Computed values

## tetragonal TaFeNi2 in I4/mmm
r2SCAN results
cell volume per atom: 12.4 A^3/atom

## tetragonal CuPN2 in I-42d, biaxially strained by -0.8% in the (100) plane
PBEsol results
remark: doubtful
harmonic mean of the directional hole effective masses: 1.744 m_0

## tetragonal Ba4Mg3Li in P4/mmm
PET-OMAD-S (machine-learned potential) results
formation energy from the elements: -0.02 eV/atom

## triclinic C18H14O2Se2 in P-1, at the lattice parameters of C18H14O2S2
LDA results
computed min. direct gap: 1.068 eV

## VGaS2 in R-3m
r2SCAN results
average DOS within approximately ±0.2 eV of the Fermi level: 0.505 states/eV per atom
mean magnitude of the group velocity on the Fermi surface: 4.464 10⁵ m/s

## tetragonal NpP2 in P4/nmm
r2SCAN results
average DOS within approximately ±0.2 eV of the Fermi level: 0.656 states/eV per atom
spin polarization near the Fermi level: 57.74 %
largest atomic spin magnetic moment: 3.057 Bohr magnetons

## cubic ZnFeIr2 in Fm-3m
PET-OMat-S (machine-learned potential) results
incompressibility: 236 GPa

## L12 Fe3Ga
PBEsol results
average DOS within approximately ±0.2 eV of the Fermi level: 0.493 states/eV per atom
mean magnitude of the group velocity on the Fermi surface: 2.787 10⁵ m/s
spin polarization near the Fermi level: -22.66 %
largest atomic spin magnetic moment: 2.370 Bohr magnetons
measured: Fe3Ga (Fm-3m): ordered moment 2.5 μB (for Fe)

## AlB2-type TaB2 in P6/mmm
PBEsol results
ρ_calc: 12.42 g/cm³
average nearest-neighbor distance: 1.995 Å
lattice parameter a: 3.084 Å
cell length c: 3.288 Å
mean bond length between the Ta site and its 12 nearest neighbours: 2.424 Å
measured: density 12.54 g/cm³, a = 3.078, c = 3.265 Å (AlB2 type)

## hexagonal Ti6IrS2 in P-62m
LDA results
remark: doubtful: it includes the strain energy of another functional's geometry
formation energy from the elements: -0.98 eV/atom

## rhombohedral CrAs2Se6 in R3
r2SCAN+rVV10 results
magnetization M: 0.23 μB/atom

## tetragonal NiTaF6 in I4/mmm
r2SCAN results
remark: doubtful: the run may have ended in a false, metastable or unconverged electronic or spin state
largest atomic spin magnetic moment: 1.280 Bohr magnetons

## triclinic C11H17NS3 in P1
evGW@r2SCAN results
computed VBM–CBM gap: 6.51 eV

## tetragonal Ta3Nb2Rh in P4/mmm
MS-PBEl results
average DOS within approximately ±0.2 eV of the Fermi level: 0.810 states/eV per atom

## PdCu4Sn in F-43m
MACE-MPA-0 (machine-learned potential) results
formation energy from the elements: -0.07 eV/atom

## Ti3S3Se2Te in P3m1
HSE06+D3(BJ) results
remark: doubtful: it includes the strain energy of another functional's geometry
formation energy from the elements: -1.33 eV/atom